Calculated properties

cubic TaLi3Te4 in P-43m, no. 215 by DFT (PBEsol) (remark: without LO-TO splitting) -> highest zone-center phonon 367 cm⁻¹
rutile lead(IV) oxide, +0.75% uniaxial strain along [100] by MACE-MPA-0 (machine-learned potential) (remark: without LO-TO splitting) -> highest zone-center phonon 599 cm⁻¹; vs measured: unstrained PbO2 (P42/mnm): highest zone-centre phonon 653 cm⁻¹ (Raman)